- hexagonal chromium(III) phosphide (CrP) (space group P6₃/mmc, hexagonal): DFT (PBE) (remark: doubtful) formation energy -0.09 eV/atom [lab value: CrP (Pnma): formation enthalpy -124.2 kJ/mol (298.15 K, chemical vapour transport equilibria)]
- CoSi (space group Pmmn): MACE-MPA-0 (machine-learned potential) formation energy -0.42 eV/atom [lab value: CoSi (FeSi type, P213): formation enthalpy -24 kcal/mol]
- cubic AlFe₂Si (space group Fm3̄m, cubic): DFT (PBEsol) formation energy -0.56 eV/atom
- hexagonal AgNi (space group P6₃/mmc, hexagonal): LAK (remark: doubtful: it includes the strain energy of another functional's geometry) formation energy 0.45 eV/atom